C10H6O6 (C2/c): calculated and measured properties

Volume. Calculations give 9.783 Å³/atom with PET-OMAD-S+D3(BJ) (machine-learned potential), 10.13 Å³/atom with HSE06+D3, 9.836 Å³/atom with r2SCAN+D4, 10.96 Å³/atom with BEEF-vdW, 9.61 Å³/atom with r2SCAN+rVV10, 9.867 Å³/atom with SevenNet-l3i5+D3(BJ) (machine-learned potential), 10.22 Å³/atom with HSE06+D3(BJ), 9.874 Å³/atom with rVV10 and 9.797 Å³/atom with r2SCAN+D3(BJ). Measurements give 10.47 Å³/atom (296 K, diffraction).